DFT results

Task: estimate the GFN1-xTB (tight binding) result for B<sub>5</sub>N<sub>2</sub>As<sub>3</sub> (space group Imm2, #44).
Answer: bulk modulus 206 GPa

Q: What does PW91 give for ordered Si<sub>0.5</sub>Sn<sub>0.5</sub> (space group P6<sub>3</sub>mc, #186)?
A: The bulk modulus is 56 GPa.

Q: What does PET-OMAD-S (machine-learned potential) give for h-MgO (space group P6<sub>3</sub>/mmc, #194)?
A: The bulk modulus is 128 GPa.
When MgO (phase not stated) is measured, the bulk modulus is 164.58 GPa (single crystal, 77.35 K, adiabatic, ultrasonic).

Task: estimate the PET-MAD-S 1.6 (machine-learned potential) result for ZrN (space group Fm-3m, #225) (on the lattice of InN).
Answer: bulk modulus 197 GPa
Measurements on unstrained ZrN (Fm-3m) find a bulk modulus of 248 GPa.

Q: What does MACE-MPA-0 (machine-learned potential) give for YInAl2O6 (space group P-3m1)?
A: The bulk modulus is 174 GPa.

Q: What does PET-MAD-S 1.6 (machine-learned potential) give for NbSiC<sub>2</sub> (space group P3m1, #156)?
A: The bulk modulus is 198 GPa.

Q: What does SevenNet-0+D3(BJ) (machine-learned potential) give for CdS (space group P63mc) (on the lattice of CdSe)?
A: The bulk modulus is 30 GPa.
In the lab, unstrained CdS (hexagonal, P63mc) shows a bulk modulus of 59 GPa (polycrystal, 293 K).

Q: What does PET-OMAD-S (machine-learned potential) give for B<sub>2</sub>NP (space group P-4m2, #115)?
A: The bulk modulus is 224 GPa.

Q: What does PBEsol give for FeAl2 (space group I4/mmm) (on the lattice of RuAl2)?
A: The bulk modulus is 104 GPa.

Task: estimate the PBEsol result for cubic PbHfO3 (space group Pm-3m).
Answer: bulk modulus 181 GPa
In experiments on PbHfO3 (orthorhombic perovskite, Pbam), the bulk modulus is 142 GPa.

Q: What does EAM (force field) give for Pd<sub>4</sub>FePt<sub>3</sub> (space group I4/mmm, #139)?
A: The bulk modulus is 255 GPa.

Task: estimate the MACE-MPA-0 (machine-learned potential) result for ordered Mg<sub>0.5</sub>Zn<sub>0.5</sub>O (space group R-3m, #166).
Answer: bulk modulus 161 GPa

Q: What does LDA give for GaSb (on the lattice of InSb)?
A: The bulk modulus is 18 GPa.
When unstrained GaSb (zincblende, F-43m) is measured, the bulk modulus is 56.3 GPa.

Q: What does PET-OMat-S (machine-learned potential) give for NbPdSi<sub>2</sub> (space group Pmma, #51)?
A: The bulk modulus is 134 GPa.

Q: What does PBE give for ordered Cd<sub>0.75</sub>Zn<sub>0.25</sub>S<sub>0.75</sub>Se<sub>0.25</sub> (space group R3m, #160)?
A: The bulk modulus is 55 GPa.

Q: What does PET-OMat-S (machine-learned potential) give for Co (space group Fm-3m)?
A: The bulk modulus is 169 GPa.
In the lab, it shows a bulk modulus of 182 GPa (300 K).

Task: estimate the PET-OMat-S (machine-learned potential) result for Co<sub>3</sub>PtSi<sub>4</sub> (space group R3, #146).
Answer: bulk modulus 206 GPa

Task: estimate the PBEsol result for Cu3Au-type Pt<sub>3</sub>Pb.
Answer: bulk modulus 205 GPa

Q: What does LDA give for ordered Cd<sub>0.4</sub>Hg<sub>0.4</sub>Zn<sub>0.2</sub>Te (space group Imm2, #44)?
A: The bulk modulus is 50 GPa.

Task: estimate the PBEsol result for ordered Mg<sub>0.5</sub>Zn<sub>0.5</sub>Te (space group R3m, #160).
Answer: bulk modulus 42 GPa

Q: What does MACE-MPA-0 (machine-learned potential) give for NaBSe<sub>2</sub> (space group Amm2, #38)?
A: The bulk modulus is 26 GPa.

Task: estimate the SevenNet-l3i5 (machine-learned potential) result for PbSrRu<sub>2</sub>O<sub>6</sub> (space group Imm2, #44).
Answer: bulk modulus 167 GPa

Q: What does LDA give for ZnTe?
A: The bulk modulus is 54 GPa.
In the lab, ZnTe (F-43m) shows a bulk modulus of 51 GPa (zincblende).

Task: estimate the PET-OMat-S (machine-learned potential) result for CdCoO2 (space group Pmc21).
Answer: bulk modulus 106 GPa